First-principles data

Crystal	Space group	Case	Theory	Volume [Å3/atom]	experimental value
L10 CoPt	P4/mmm	at 6 GPa	GGA-PBEsol	12.6	CoPt (P4/mmm) at ambient pressure: volume 13.34 Å³/atom (diffraction)
orthorhombic BaSrZr2O6	Amm2	-	MACE-MPA-0 (machine-learned potential)	15.1	-